## ordered Ga$_{0.5}$Al$_{0.5}$As (space group Pmn2$_1$, No. 31), (100)-oriented surface, film thickness 8.1 Å
r2SCAN meta-GGA results
calculated min. direct gap: 1.472 eV

## FeSi-type ruthenium monosilicide (space group P2$_1$3, No. 198)
r2SCAN meta-GGA results
calculated min. direct gap: 0.416 eV
experimental value: band gap = 0.26 eV (electrical transport)

## hafnium oxide (space group Pca2$_1$, No. 29)
HSE06@PBE results
calculated min. direct gap: 6.527 eV
experimental value: HfO2 (phase not stated): smallest direct gap = 5.9 eV

## Cd$_2$HgSeTe$_2$ (space group P3m1, No. 156), (11$\bar{2}$0)-oriented surface, film thickness 4.5 Å
DFT (PBE) results
calculated min. direct gap: 1.697 eV

## zincblende tin carbide, (110)-oriented surface, film thickness: 9.0 Å, termination: H
DFT (PBE) results
calculated min. direct gap: 1.698 eV

## ordered Ge$_{0.75}$Si$_{0.25}$ (space group Imm2, No. 44), (010)-oriented surface, film thickness: 19.6 Å, termination: H
r²SCAN+D3(BJ) results
calculated min. direct gap: 0.594 eV

## TlGaSe2 (space group I4/mcm)
HSE06@PBE results
calculated min. direct gap: 0.625 eV

## PdSeS (space group Pca21), (010) surface, 5.9 Å film
r2SCAN meta-GGA results
calculated min. direct gap: 1.148 eV
experimental value: bulk PdSeS (alloy, Pbca): band gap = 0.65 eV